Formula, Symmetry, System, Theory, Remark, Result, observed
CrGa2S4, #164, -, r2SCAN, -, magnetic moment 0.56 μB/atom, -
GeSi3Ti4Y4, #107, -, r2SCAN, -, density of states within about 0.4 eV of the Fermi level 0.942 states/eV per atom; highest zone-centre vibration of the computed cell 307.0 cm⁻¹; energy of mixing from YTiGe and YTiSi in the P4/nmm structure -0.255 meV/atom, -
CaGaLaPd, #216, -, PBEsol, without LO-TO splitting, highest zone-center phonon 179 cm-1, -
SiTi, #123, on the lattice of TiAl, PET-MAD-S 1.6 (machine-learned potential), without LO-TO splitting, highest zone-center phonon 242 cm-1, -
AlInZr2, #123, -, HISS, -, elastic constant C13 65.88 GPa; elastic constant C33 176.4 GPa; elastic constant C44 90.38 GPa; Poisson's ratio (Hill average) 0.251; longitudinal speed of sound in a polycrystal 5.406 km/s; transverse speed of sound in a polycrystal 3.116 km/s, -
FeLa3O, #221, -, SevenNet-l3i5 (machine-learned potential), -, volume 25.1 Å³/atom, -
Sc2Fe3Ir, R-3m, -, r2SCAN, -, computed band gap 0.00 eV, -
SeSn2Te, #59, -, SevenNet-l3i5 (machine-learned potential), -, formation energy -0.32 eV/atom, -
FeSi2, Fm-3m, -1% biaxial strain in the (111) plane, r2SCAN-L, -, volume 12.7 Å³/atom, unstrained FeSi2 (P4/mmm): volume = 12.88 Å³/atom (diffraction)
OZn, #156, -1.2% biaxial strain in the (0001) plane, HSE06, -, volume 11.8 Å³/atom, unstrained OZn (P63mc): volume = 11.80 Å³/atom (diffraction)
BaH3In3Sn3Sr2, #146, -, MACE-MPA-0 (machine-learned potential), -, formation energy -0.42 eV/atom, -
AlCu3NbTi, #38, -, r2SCAN, -, density 7.055 g/cm³; mean distance to the nearest neighbour 2.551 Å; lattice constant a 3.163 Å; lattice constant b 4.141 Å; lattice constant c 12.88 Å; mean distance from the Cu site to its first shell of neighbours 2.797 Å, -
Be4S3Te, #6, -, optB86b-vdW, doubtful: it includes the strain energy of another functional's geometry, formation energy -0.86 eV/atom, -
HfNiPd2, #139, -, PET-OMat-S (machine-learned potential), without LO-TO splitting, highest zone-center phonon 197 cm-1, -
As4GaIn3, #25, -, HSE06, -, volume 27.0 Å³/atom, -
In2Ir, #12, +1.5% biaxial strain in the (001) plane, r2SCAN, -, lattice constant a 9.740 Å; lattice constant b 3.887 Å; lattice constant c 7.373 Å; density 11.40 g/cm³; mean distance to the nearest neighbour 2.737 Å; shortest distance from In to its first shell of neighbours 2.742 Å, -
GeLaTa, #129, on the lattice of LaZrGe, PBEsol, -, "density of states within about 0.2 eV of the Fermi level 0.870 states/eV per atom; Drude plasma energy (mean over directions) 2.479 eV; Drude plasma energy (in the basal plane) 2.736 eV; Drude plasma energy (along c) 1.865 eV; resistivity times mean free path, ρλ (mean over directions) 26.59 10⁻¹⁶ Ω m²; resistivity times mean free path, ρλ (in the basal plane) 22.64 10⁻¹⁶ Ω m²", -
Cd2Mg2SeTe3, #25, -, PBEsol, without LO-TO splitting, highest zone-center phonon 272 cm-1, -
Ta5Fe, P4/mmm, +1.2% biaxial strain in the (100) plane, HSEsol, -, "density of states within about 0.2 eV of the Fermi level 0.745 states/eV per atom; spin polarisation near the Fermi level 13.17 %; largest spin moment on one atom 2.392 μB; energy relative to the unstrained cell 4.540 meV/atom; mean in-plane stress, positive in tension 3.092 GPa", -
CTiV, #129, -, r2SCAN, -, density 5.281 g/cm³; mean distance to the nearest neighbour 2.017 Å; lattice constant a 3.077 Å; lattice constant c 7.362 Å; mean distance from the C site to its 6 nearest neighbours 2.132 Å, -
HfMoTi2, #71, -, HSE06, without LO-TO splitting, highest zone-center phonon 264 cm-1, -
GeSi3Sn6, #160, -, N12, -, volume 28.6 Å³/atom, -
CoIrNbRu, #47, "+1.6% biaxial strain in the (001) plane, other dimensions held", PBEsol+SOC, -, density of states within about 0.2 eV of the Fermi level 0.894 states/eV per atom; mean Fermi velocity 3.829 10⁵ m/s, -
Cl6NS2Sb, #71, at 1.5 GPa, r2SCAN+D3(BJ), -, volume 23.6 Å³/atom, Cl6NS2Sb (Immm) at ambient pressure: volume = 26.22 Å³/atom (diffraction)